Benchmark for C4H3N3O (Pna21)

### Volume
| source | value | notes |
|---|---|---|
| r2SCAN+rVV10 | 9.82 Å³/atom | calculated |
| experiment | 10.19 Å³/atom | 120 K, diffraction |